Simulation summary

Calculations on ordered Sn0.5Ge1.5SiN4 [Pm, no. 6] (+0.5% biaxial strain in the (001) plane) with SCAN yield a calculated band gap Eg of 2.9 eV.

With LDA, we obtain for ordered MnS0.5Se0.5 [C2/m, no. 12] (remark: doubtful) an electron effective mass m* of 0.79 m_0.

With PBEsol, we obtain for an atomically thin sheet of vanadium ditelluride (VTe2) a net magnetization of 0.3 μ_B/atom.

Calculations on GaBNAs [P-6m2, no. 187] (+2% uniaxial strain along [11-20], other dimensions held) with PET-OMAD-S+D3(BJ) (machine-learned potential) yield a lowest zone-center optical phonon frequency (negative if imaginary) of 37.52 cm-1.

With AM05, we obtain for ordered MgSi0.5Ge0.5O3 [Cm, no. 8] a hole effective mass mh* harmonically averaged over directions of 2.886 m_0.

Calculations on ScPb2TaO6 [Amm2] with MACE-MPA-0 (machine-learned potential) yield a compression modulus of 104 GPa.

With PBEsol, we obtain for an atomically thin sheet of PtTa2S4Se2 an E_form of -0.8 eV per atom.

With PBEsol, we obtain for T′-lanthanum cuprate [I4/mmm, no. 139] (+2.25% shear strain between [100] and [001]) a strain energy of 1.051 meV/atom and a shear stress of 1.067 GPa.

Calculations on delta-gallium(II) selenide (+1.2% biaxial strain in the (0001) plane) with HSE06@PBE yield a calculated smallest valence-to-conduction band gap at the same k-point of 1.245 eV. In experiments on GaSe (P63mc), the band gap is 2.3 eV (film, 3 layers, 77 K, scanning tunnelling spectroscopy).

Calculations on WGeSi [Cm, no. 8] with r2SCAN yield a density of electronic states g(E) within roughly 0.2 eV on either side of the Fermi level of 0.099 states/eV per atom.

With r2SCAN, we obtain for Ga4Al2P3As3 [P3m1] (+1% uniaxial strain along [11-20], other dimensions held) a calculated smallest valence-to-conduction band gap at the same k-point of 1.147 eV.

With PET-OMat-S (machine-learned potential), we obtain for ordered InP0.6As0.4 [R3m, no. 160] (+2.4% biaxial strain in the (0001) plane, other dimensions held) a strain energy of 12.29 meV/atom and a mean in-plane stress σ∥ (positive = tensile) of 2.804 GPa.